Computed values

- AlRu$_{5}$W$_{2}$ (Amm2, #38): r²SCAN+rVV10 DOS near E$_{F}$ (about ±0.2 eV) 0.744 states/eV per atom
- ordered Hf$_{0.5}$Zr$_{0.5}$S$_{1.75}$Se$_{0.25}$ (P3m1, #156), [0001] axis strained uniaxially by +2%: HSE06+D3 computed minimum direct band gap 1.845 eV, direction-averaged hole mass m$_{h}$ (harmonic mean) 0.324 mₑ, E(ε) − E(0) 0.409 meV per atom, uniaxial stress σ (positive in tension) 0.390 GPa
- ordered HgTe$_{0.5}$S$_{0.5}$ (P1, #1): PBEsol maximum distance from Hg to its first-shell neighbors 3.108 Å
- rock-salt PoZn: PBEsol E$_{form}$ 0.01 eV atom⁻¹
- Se$_{4}$TaTe$_{2}$W$_{2}$ (P3m1, #156): r²SCAN+rVV10 volume per atom 23.2 Å³ per atom
- GeLi$_{2}$S$_{4}$Zn (Pmn2$_{1}$, #31): CAM-B3LYP computed minimum direct band gap 6.328 eV [experimental value: GeLi2S4Zn (β, monoclinic, Pc): band gap = 3.49 eV]
- ScAuHg (P4/mmm): LDA DOS near E$_{F}$ (about ±0.2 eV) 0.470 states/eV per atom
- Hf12Te3S (P1), +2.4% biaxial strain in the (001) plane: r²SCAN unit-cell edge length a 5.603 Å, b 8.501 Å, cell length c 8.228 Å, crystal density 12.12 g cm⁻³, mean nearest-neighbour (NN) spacing 2.809 Å, shortest Hf–X distance (X in the first shell) 2.654 Å
- LuPo (Fm$\bar{3}$m, #225): AM05+SOC DOS near E$_{F}$ (about ±0.2 eV) 0.725 states/eV per atom, mean Fermi velocity ⟨v$_{F}$⟩ 6.457 10⁵ m/s
- Ca$_{2}$Nb$_{2}$O$_{7}$ (C2/m, #12): vdW-DF-C09 (remark: doubtful: it includes the strain energy of another functional's geometry) E$_{form}$ -3.16 eV atom⁻¹ [experimental value: Ca2Nb2O7 (P21): formation enthalpy = -3346 kJ/mol (298.15 K)]
- Br$_{2}$La$_{2}$Si (P$\bar{3}$m1, #164): rev-vdW-DF2 bulk modulus B 26 GPa
- GePt$_{3}$ (Imma, #74): r²SCAN unit-cell edge length a 5.632 Å, b 8.021 Å, cell length c 5.436 Å, crystal density 17.80 g cm⁻³, mean nearest-neighbour (NN) spacing 2.471 Å
- L10 MnPt: SCAN (remark: doubtful: the run may have ended in a false, metastable or unconverged electronic or spin state) volume per atom 14.3 Å³ per atom [experimental value: volume = 13.79 Å³/atom (diffraction)]
- Zr4RuSi4 (C2/m), +3.6% shear strain between [010] and [001]: r²SCAN DOS near E$_{F}$ (about ±0.2 eV) 0.431 states/eV per atom, E(ε) − E(0) 10.31 meV per atom, τ 5.361 GPa
- ordered Zn$_{4}$Al$_{0.5}$Ga$_{0.5}$ (C2/m, #12), -0.5% biaxial strain parallel to (001): r²SCAN+D4 DOS near E$_{F}$ (about ±0.2 eV) 0.272 states/eV per atom, E(ε) − E(0) 0.356 meV per atom, average in-plane stress (tensile positive) -0.704 GPa
- Bi$_{2}$Ge$_{2}$Te$_{5}$ (P1, #1), ordered, space group P1, 61% unlike pairs: PBE0 (remark: doubtful: it includes the strain energy of another functional's geometry) energy difference ΔE with respect to the Cm ordered configuration 1.831 meV per atom
- Hf3Co2Ni3 (P-62m): PBEsol E$_{form}$ -0.41 eV atom⁻¹
- LuScTe$_{2}$ (P$\bar{3}$m1, #164): PET-OMat-S (machine-learned potential) (remark: without LO-TO splitting) highest Γ-point phonon frequency 209 cm^-1
- Mo$_{5}$Ta$_{2}$Ti (I4/mmm, #139), [110] axis strained uniaxially by +1.6%: PBEsol+SOC DOS near E$_{F}$ (about ±0.2 eV) 0.772 states/eV per atom
- NiPdPt$_{2}$Zr$_{4}$ (P1, #1), ordered, space group P1, 56% unlike pairs: r²SCAN volume per atom 18.5 Å³ per atom
- Ca2PtZn2 (Immm): PET-OMat-S (machine-learned potential) lowest zone-center optical phonon frequency (negative if imaginary) 55.43 cm^-1
- C$_{4}$Fe$_{8}$Ga (I4/m, #87), constrained to the Fe$_{8}$GaN$_{4}$ lattice: PBEsol computed band-gap energy 0.00 eV
- C$_{8}$H$_{6}$Te$_{2}$ (P2$_{1}$/c, #14): SOGGA11 (remark: doubtful: it includes the strain energy of another functional's geometry) E$_{form}$ 0.25 eV atom⁻¹
- CrCoPt2 (P4/mmm), +1.5% biaxial strain in the (001) plane: HSE12s (remark: doubtful: it relaxed to a cell whose proportions differ from the given one's by over 8%) DOS near E$_{F}$ (about ±0.2 eV) 0.675 states/eV per atom, spin polarization ratio near the Fermi energy 4.12 %, max. atomic spin moment m$_{s}$ 3.705 μ_B, E(ε) − E(0) 156.9 meV per atom, average in-plane stress (tensile positive) 5.614 GPa